First-principles data

When Zn6S3Se2Te (P3m1) is calculated with HSEsol+SOC, the calculated min. direct gap is 0.891 eV.
We ran WC on MgCdZn2Te4 (P3m1) and found that its calculated min. direct gap is 0.795 eV.
When MgLu2SiO6 (R-3) is calculated with RS-DDH, the calculated min. direct gap is 7.776 eV.
We ran hybrid DFT (HSE06) on Mg2LaZnP3 (P63/mmc) and found that its calculated min. direct gap is 2.046 eV, its directional harmonic mean hole mass ⟨1/mh*⟩⁻¹ is 0.299 m0, its polycrystalline shear modulus in the Voigt-Reuss-Hill approximation is 39.94 GPa, its polycrystalline Young's modulus (Hill) is 100.2 GPa, its C11 is 139.6 GPa and its C12 is 41.02 GPa.
We ran mBJ on Ba2LuVO6 (Fm-3m) and found that its calculated min. direct gap is 2.441 eV.
When Rb2PdF2I2 (Pmm2) is calculated with DD-RSH-CAM, the calculated min. direct gap is 3.623 eV.
We ran DFT (r2SCAN) on In2Ga2S3Se (Cm) (+1% biaxial strain in the (100) plane) and found that its calculated min. direct gap is 1.195 eV.
We ran r²SCAN+D3(BJ)-ATM on MgSc2O4 (Imma) and found that its calculated min. direct gap is 4.862 eV.
When ordered In0.5Ga0.5S (I4/mcm) is calculated with hybrid DFT (HSE06), the calculated min. direct gap is 0.627 eV and the directional harmonic mean hole mass ⟨1/mh*⟩⁻¹ is 0.450 m0.
We ran RS-DDH on ordered BeS0.5Se0.5 (I-42d) (+1.6% uniaxial strain along [100]) and found that its calculated min. direct gap is 3.871 eV.
When Tl2SeSO5 (P1) is calculated with hybrid DFT (HSE06), the calculated min. direct gap is 4.502 eV.
When Ga2SSe2 (Cc) is calculated with optB88-vdW, the calculated min. direct gap is 1.467 eV.
When Sn3TeSe5 (R3) (+0.75% biaxial strain in the (0001) plane) is calculated with LDA (VWN), the calculated min. direct gap is 0.414 eV.
When MgPtO3 (Cmcm) is calculated with r²SCAN+D3(BJ), the calculated min. direct gap is 2.327 eV.
When chalcopyrite CuBS2 (+0.75% biaxial strain in the (100) plane) is calculated with PBEsol+D3(BJ), the calculated min. direct gap is 1.866 eV. When CuBS2 (I-42d) is measured, the optical gap is 3.61 eV (at an unstated temperature, by diffuse reflectance, on a powder).
When NaAlNH (P63mc) is calculated with hybrid DFT (HSE06), the calculated min. direct gap is 4.772 eV.
We ran HSE06+D3(BJ) on Lu2CCl2 (R-3m) (at 4.5 GPa) and found that its calculated min. direct gap is 1.740 eV.
We ran revPBE0 on Sr6SiGeO2 (Imm2) (at 2 GPa) and found that its calculated min. direct gap is 1.231 eV.
When ordered GaP0.25As0.75 (Pm) (on the lattice of Al4PAs3) is calculated with r²SCAN0, the calculated min. direct gap is 2.383 eV. As measured, GaP0.25As0.75 (alloy, F-43m) has a band gap of 1.72 eV (film, photoluminescence).
We ran PBEsol+D3(BJ) on CsPbI3 (R-3c) and found that its calculated min. direct gap is 1.416 eV.
We ran hybrid DFT (HSE06) on ordered Sc0.25Al0.75N (P3m1) and found that its calculated min. direct gap is 4.336 eV.
We ran HISS on LuGaAl2O6 (R3m) and found that its calculated min. direct gap is 5.686 eV.
We ran HSE12s on Zr2SnS5Se (P3m1) and found that its calculated min. direct gap is 1.895 eV.
We ran hybrid DFT (HSE06) on KAgO2 (C2/c) (+1.5% biaxial strain in the (001) plane, other dimensions held) and found that its calculated min. direct gap is 3.197 eV.